Computed values

formula  symmetry  system  functional  remark  result  experiment
tetragonal CoNiP  P4/nmm  -1.5% biaxial strain parallel to (100)  WC  -  theoretical bandgap 0.0 eV  -
rhombohedral NaLuTe₂  R3̄m  -  r2SCAN  -  mean atomic volume 31 Å^3/atom  -
rhombohedral RbYbSe₂  R3̄m  +0.5% biaxial strain parallel to (0001)  CAM-B3LYP  4f levels left out  theoretical smallest valence-to-conduction band gap at the same k-point 6.328 eV  -
tetragonal TiNi₃  I4/mmm  -  revTPSS  doubtful: it includes the strain energy of another functional's geometry  heat of formation -0.4 eV/atom  TiNi3 (P63/mmc): formation enthalpy -168.8 kJ/mol (298 K, direct synthesis calorimetry)
trigonal Cd₄OTe₃  P3m1  -  SevenNet-0 (machine-learned potential)  -  heat of formation -0.5 eV/atom  -
orthorhombic Hf₃WCo₂Ge₃  Amm2  -  HISS  -  DOS within ~0.2 eV of E_F 0.270 states/eV per atom  -
AlGaS3  R3m  -  r2SCAN+D3(BJ)  -  mean atomic volume 18 Å^3/atom  -
hexagonal Cu₃Al  P6₃/mmc  -0.75% biaxial strain parallel to (101̄0)  EAM (force field)  -  total energy per atom referenced to zero strain 1.258 meV/atom; average in-plane stress (σ_xx + σ_yy)/2 (tensile > 0) -2.327 GPa  -